First-principles data

When Mg<sub>5</sub>S<sub>2</sub>Se<sub>2</sub>Te (space group R3m, #160) is calculated with PET-OMat-S+D3(BJ) (machine-learned potential) (remark: without LO-TO splitting), the ω<sub>max</sub>(Γ) is 380 1/cm.
We ran PBE+D3(BJ) on demicheleite-(Cl) (BiSCl) (space group Pnma) (+1% uniaxial strain along [010]) and found that its calculated direct gap E<sub>g</sub>,dir is 1.820 eV. Experiment gives unstrained BiSCl (Pnma) a band gap of 1.89 eV (experimental value quoted from Springer Materials).
When HfZr<sub>2</sub>TiO<sub>8</sub> (space group I-4, #82) (biaxially strained by +0.5% in the (110) plane) is calculated with DFT-PBE, the strain energy is 0.120 meV/atom and the average of the two in-plane principal stresses (tension taken as positive) is 0.437 GPa.
We ran DFT (LDA) on defect chalcopyrite CdGa<sub>2</sub>Te<sub>4</sub> and found that its minimum optical phonon frequency ω<sub>min</sub> at the Γ point (imaginary modes negative) is 51.47 1/cm.
We ran rev-vdW-DF2 on ZrTaTe<sub>4</sub> (space group P-3m1, #164) (uniaxial [11-20] strain of +1.5%) and found that its mean atomic volume is 28.3 A^3/atom.
We ran rigid-ion Morse (force field) on ordered Ge<sub>0.5</sub>Si<sub>0.5</sub>O<sub>2</sub> (space group P-42<sub>1</sub>m, #113) (biaxially strained by +1.2% in the (100) plane) and found that its mean atomic volume is 9.0 A^3/atom.
We ran DFT-PBEsol on Ti2CN (space group R-3m) and found that its a is 3.002 Å, its cell length c is 14.74 Å, its mass per unit volume is 5.272 g/cm³, its average distance from each atom to its closest neighbor is 2.123 Å, its shortest Ti–neighbor distance in the first coordination shell is 2.121 Å and its longest Ti–neighbour distance in the first coordination sphere is 2.128 Å.
We ran GLLB-SC on TiSi<sub>2</sub>O<sub>6</sub> (space group C2, #5) (biaxially strained by -3% in the (001) plane) and found that its harmonic mean of the directional hole effective masses is 2.828 mₑ.